Within r²SCAN, cubic CaS27Zn26 [F-43m] is found to have a ΔH_f of -1.01 eV/atom.
Li3Sr3Al2P2 [R3m] was studied in r²SCAN, where its ΔH_f equals -0.73 eV/atom.
β-AuCd was studied in r²SCAN, where its ΔH_f equals -0.21 eV/atom. As measured, it has a formation enthalpy of -37.8 kJ/mol.
orthorhombic BaNiSn2 [Cmcm] was studied in r²SCAN, where its ΔH_f equals -0.52 eV/atom.
Mg2ScSbO6 [R3] was studied in LDA, where its ΔH_f equals -2.84 eV/atom.
MgHf2 [P-3m1] was studied in r2SCAN+rVV10, where its ΔH_f equals 0.04 eV/atom.
Within r²SCAN, monoclinic Ca3Ni6Y [P2/m] is found to have a ΔH_f of -0.17 eV/atom.
Pb2I3Br [P3m1] was studied in r2SCAN+rVV10, where its ΔH_f equals -0.80 eV/atom.
orthorhombic BeCl4Tl2 [Pnma] was studied in r²SCAN, where its ΔH_f equals -1.44 eV/atom.
Re2Pd2Ag [P-3m1] was studied in BEEF-vdW, where its ΔH_f equals 0.00 eV/atom.
orthorhombic Cs2P2Pd [Cmcm] was studied in r2SCAN+rVV10, where its ΔH_f equals -0.67 eV/atom.
rhombohedral AgScSe2 [R-3m] was studied in r2SCAN+rVV10, where its ΔH_f equals -1.25 eV/atom.